DFT results

Eu1 O3 Se1 (P-1); r2SCAN; mass density: 5.28 g/cc; cohesive energy: 4.61 eV atom⁻¹
lithium manganese dioxide (LiMnO2) (P21/m); r2SCAN+U+rVV10; calculated energy band gap: 2.0 eV
Li2Eu2SbAs (P21/m); r2SCAN; cell volume per atom: 24 Å³/atom
Al8 La1 Li4 (I4/mmm); PBE; mass density: 2.65 g/cc; energy above the convex hull of competing phases: 28 meV/atom; cohesive energy: 3.16 eV atom⁻¹; D(EF): 0.47 per eV per atom
As1 Co1 V1 (Pnma); LDA; mass density: 8.53 g/cc; D(EF): 1.13 per eV per atom
CsNb6I11 (P6322); r2SCAN+rVV10; mass density: 5.48 g/cc; energy above the convex hull of competing phases: -21 meV/atom; cohesive energy: 3.91 eV atom⁻¹
Rb1 S1 Tl1 (I-4m2); PBE; magnetic moment per atom: 0.0 Bohr magnetons per atom
Ac2Ti3Si2O13 (Cm); HSE06; calculated energy band gap: 4.7 eV
EuRuIrAs2 (I-4m2); r2SCAN; largest local moment: 6.88 Bohr magnetons; μ0M: 0.85 T; unsigned degree of spin polarisation at EF: 20 %; FM stabilisation energy against the most favourable competing order: 5.1 meV per magnetic atom
scheelite-type sodium metaperiodate, compare: mixture; RPBE; GGA-RPBE atomic volume: 16.91 Å³/atom; ΔEf (RPBE): -0.482 eV atom⁻¹; vs measured: volume = 14.18 Å³/atom (diffraction), formation enthalpy = -429.3 kJ/mol, or -0.7416 eV/atom (298.15 K)
Fe1 S1 Se1 (Pmn21); r2SCAN; formation enthalpy: -0.4 eV atom⁻¹
La1 Mn1 Pt1 (Pnma); r2SCAN; magnetic moment per atom: 0.0 Bohr magnetons per atom
K2 O4 Tl1 V1 (Ccc2); r2SCAN; mass density: 4.53 g/cc; cohesive energy: 4.58 eV atom⁻¹
B2 Co2 Er1 (P-1); PBE; bulk modulus B0: 171 GPa
YMg3 (R-3m); PBE; mass density: 2.65 g/cc; cohesive energy: 2.25 eV atom⁻¹; D(EF): 0.91 per eV per atom
Al3 As1 Na2 Te4 (P1); HSEsol; cell volume per atom: 31 Å³/atom